DFT results

| Compound | Method | Calculated Eg (direct) [eV] | measured |
|---|---|---|---|
| rock-salt calcium sulfide | HSE06@PBE | 4.410 | smallest direct gap 5.34 eV |